With r2SCAN, we obtain for Hg2Mn6S7Se in P3m1 (remark: not the ground state) a ρ of 4.529 g cm⁻³, a nearest-neighbor distance averaged over all atoms of 2.455 Å, a lattice parameter along the a axis of 4.079 Å, a unit-cell parameter c of 26.31 Å and an average Mn-site bond length (4 nearest neighbors) of 2.464 Å.

Calculations on CuInSn in F-43m (+1% uniaxial strain along [100]) with r2SCAN yield an average volume per atom of 21 Å^3/atom.

Calculations on Nb2Ta5 in I4/mmm with vdW-DF yield a theoretical band-gap energy of 0.0 eV.

Measurements on Co2B (I4/mcm) find an ordered moment of 0.8 μB (tetragonal CuAl2-type, for Co). With HSE06, we obtain for dicobalt boride (Co2B) in I4/mcm a N(E) within ~0.2 eV of EF of 0.202 states/eV per atom, a spin polarization around the Fermi energy of -23.42 % and a highest spin moment of any atom of 1.659 Bohr magnetons.

With PBEsol, we obtain for BaAl2TiO6 in P4/mmm an average electron effective mass of 0.92 m0.

Calculations on AgCu4Sn in F-43m with r2SCAN yield a theoretical band-gap energy of 0.0 eV.

With r2SCAN, we obtain for Ru3ZnSi2 in P4/mmm a theoretical band-gap energy of 0.0 eV.

With WC, we obtain for PdAuSb4 in P4/mmm a N(E) within ~0.2 eV of EF of 0.348 states/eV per atom.

With r2SCAN, we obtain for Sc6Co2Ru3 in Immm a bulk modulus K of 120 GPa.

With HSE06, we obtain for In2Al5As4P3 in R3m (remark: doubtful: it includes the strain energy of another functional's geometry) an enthalpy of formation of -0.5 eV atom⁻¹.

Calculations on Lu4PAsSb2 in P2/m with PET-OMAD-S (machine-learned potential) yield an average volume per atom of 24 Å^3/atom.

Calculations on ScTiCu4 in P4/mmm with SOGGA yield an average volume per atom of 14 Å^3/atom.

Calculations on CsRbH2 in P4/mmm with PBEsol yield an elastic modulus C13 of -1.09 GPa, an elastic modulus C33 of 46.59 GPa, an elastic modulus C44 of 5.68 GPa, a Poisson's ratio from the Hill-averaged bulk and shear moduli of 0.206, a longitudinal acoustic velocity (polycrystalline average) of 2.797 km s⁻¹ and an isotropic aggregate VS of 1.702 km s⁻¹.

Calculations on WCo3Si5 in I-4m2 (+1.6% biaxial strain in the (001) plane) with r2SCAN+rVV10 yield a N(E) within ~0.2 eV of EF of 0.263 states/eV per atom, a strain energy of 6.438 meV per atom and an average in-plane stress (tensile positive) of 5.058 GPa.

Calculations on BaHfS4 in C2/c with HSE06 yield a ρ of 4.118 g cm⁻³, a nearest-neighbor distance averaged over all atoms of 2.384 Å, a lattice parameter along the a axis of 7.115 Å, a b lattice parameter of 17.68 Å, a unit-cell parameter c of 5.721 Å and a conventional-cell β of 95.39 deg.

Calculations on FePt4Pd in P4/mmm (spins up-up-down) with PBEsol (remark: doubtful) yield a N(E) within ~0.4 eV of EF of 1.309 states/eV per atom, a highest spin moment of any atom of 2.922 Bohr magnetons and an energy difference E − E(ferromagnetic start) of 93.99 meV per Fe atom.

As measured, unstrained ZnO (wurtzite, P63mc) has a band gap of 3.4 eV (300 K). Calculations on rock-salt zinc oxide (+0.75% uniaxial strain along [001]) with HSE06 yield a theoretical smallest valence-to-conduction band gap at the same k-point of 3.862 eV, a strain energy of 0.215 meV per atom and a stress along the uniaxial loading direction (positive for tension) of 1.019 GPa.

Calculations on NbIrCo2 in Amm2 with PET-OMat-S (machine-learned potential) yield an enthalpy of formation of -0.3 eV atom⁻¹.

Experiment gives Si0.8Ge0.2 (alloy, amorphous) an optical gap of 1.62 eV (film, hydrogenated (a-Si1-xGex:H), glow discharge). With r2SCAN+SOC, we obtain for GeSi4 in I41/amd a theoretical band-gap energy of 0.6 eV.

With optB88-vdW, we obtain for KVHFBr2 in Pmmm (on the lattice of KVHFCl2) a N(E) within ~0.2 eV of EF of 0.479 states/eV per atom, a spin polarization around the Fermi energy of 100 % and a highest spin moment of any atom of 1.847 Bohr magnetons.

Calculations on RuW3Ni2Co2Al8 in Fmmm with MACE-MPA-0 (machine-learned potential) (remark: doubtful: it relaxed to a cell whose proportions differ from the given one's by over 8%) yield an enthalpy of formation of -0.3 eV atom⁻¹.

Calculations on Ti6IrPt in Pm-3 with SevenNet-l3i5 (machine-learned potential) (remark: without LO-TO splitting) yield a maximum zone-center phonon frequency (no LO-TO splitting) of 309 cm-1.

Calculations on AgCuSnTe3 in P21/m (+0.8% uniaxial strain along [100]) with r2SCAN yield a N(E) within ~0.4 eV of EF of 0.451 states/eV per atom, a strain energy of 0.234 meV per atom and a stress along the uniaxial loading direction (positive for tension) of 0.391 GPa.

With PBE0-1/3, we obtain for Mg2AgF5 in Cmcm a theoretical band-gap energy of 6.1 eV.

Calculations on Ba2Pd3P3 in Immm with PBEsol yield an average volume per atom of 20 Å^3/atom.

In experiments on CuO (C2/c), the volume is 10.13 Å³/atom (diffraction). Calculations on CuO in P42/mmc with r2SCAN yield an average volume per atom of 11 Å^3/atom.

Calculations on C6H2Br2N2O in P212121 (at 1 GPa) with OFR2 yield a theoretical band-gap energy of 2.0 eV.

With r2SCAN, we obtain for BeHg3S4 in P-43m a mh* (harmonic average over directions) of 0.886 m0, a VRH shear modulus G of 22.60 GPa, a VRH Young's modulus of 60.94 GPa, an elastic modulus C11 of 85.39 GPa and an elastic modulus C12 of 57.54 GPa.

Calculations on LiCaH3 in Pm-3m with PBEsol+D3(BJ) yield an enthalpy of formation of -0.6 eV atom⁻¹.

Calculations on Ag3PSe4 in P-43m with PET-MAD-S 1.6 (machine-learned potential) yield an enthalpy of formation of -0.1 eV atom⁻¹.

Calculations on Rb3CrTe4 in I-43m (-1.5% biaxial strain in the (001) plane) with r2SCAN yield a ρ of 4.147 g cm⁻³, a nearest-neighbor distance averaged over all atoms of 2.909 Å, a shortest bond length from Cr to its first coordination sphere of 2.526 Å, a distance from Cr to its farthest first-shell neighbor of 2.526 Å and a strain perpendicular to the (001) plane of 0.937 %.

Calculations on B6NP4As in P3m1 (at 2.5 GPa) with WC yield a theoretical smallest valence-to-conduction band gap at the same k-point of 0.301 eV.